First-principles data

Compound, Space group, System, Functional, Remark, Result, experiment
Eu2OTe, R-3m, +0.8% uniaxial strain along [11-20], PBE, -, lattice parameter c 20.78 Å; density ρ 7.701 g cm⁻³; average nearest-neighbor distance 2.765 Å; minimum distance from O to its nearest neighbors 2.636 Å; first-shell O bond distance (max.) 2.682 Å; mean transverse strain ε_trans -0.301 %, -
WZ InP, -, -, HSE06+D3(BJ), -, computed direct band gap 1.579 eV, "InP (P63mc): band gap = 1.42 eV (nanostructure, 300 K, photoluminescence)"
Ta2WN3, "P-6, No. 174", -, PET-OMAD-S (machine-learned potential), without LO-TO splitting, ω_max(Γ) 702 cm-1, -
half-Heusler MnPtSn, "F-43m, No. 216", -, r2SCAN, -, DOS near EF (about ±0.2 eV) 0.545 states/eV per atom; average Fermi velocity 6.808 10⁵ m/s; spin polarisation in the vicinity of the Fermi level -22.74 %; largest local spin magnetic moment μ_spin 4.083 Bohr magnetons, "ordered moment = 3.52 μB (cubic half-Heusler, for Mn, 2 K, powder neutron diffraction)"
orthorhombic InS, Pnnm, -, GW (G₀W₀@PBE), -, computed Eg 1.6 eV, "band gap = 1.9 eV (single crystal, 300 K, optical measurements)"
Au10InBi, C2, -0.5% biaxial strain in the (100) plane, PBEsol, -, DOS near EF (about ±0.4 eV) 0.292 states/eV per atom; energy relative to the unstrained structure 0.465 meV per atom; mean biaxial stress (tension positive) -0.805 GPa, -
Mg4ZrSnO8, "P2/m, No. 10", -, MACE-MPA-0+D3(BJ) (machine-learned potential), -, K0 142 GPa, -
cubic BaZrO3, "Pm-3m, No. 221", uniaxial [111] strain of +2.4%, PBEsol, -, lattice parameter a 4.207 Å; density ρ 6.173 g cm⁻³; average nearest-neighbor distance 2.271 Å; minimum distance from Zr to its nearest neighbors 2.103 Å; first-shell Zr bond distance (max.) 2.103 Å; mean transverse strain ε_trans -0.641 %, "unstrained BaZrO3 (cubic perovskite, Pm-3m): a = 4.193 Å, density = 6.24 g/cm³"
LiC, "Immm, No. 71", -, PET-OMat-S (machine-learned potential), -, V/N 12 Å³ per atom, volume = 11.99 Å³/atom (diffraction)
TaNbN2, "P-6m2, No. 187", "+4.5% [11-20] uniaxial strain, lateral dimensions fixed", PBE, -, DOS near EF (about ±0.2 eV) 0.077 states/eV per atom; energy relative to the unstrained structure 37.27 meV per atom; axial stress under uniaxial loading (tensile positive) 23.20 GPa, -
α-BeSO4, -, pressure: 6 GPa, PBE, without LO-TO splitting, ω_max(Γ) 1085 cm-1, -
Na, "Im-3m, No. 229", -, revPBE, -, DOS near EF (about ±0.2 eV) 0.451 states/eV per atom; average Fermi velocity 11.02 10⁵ m/s, -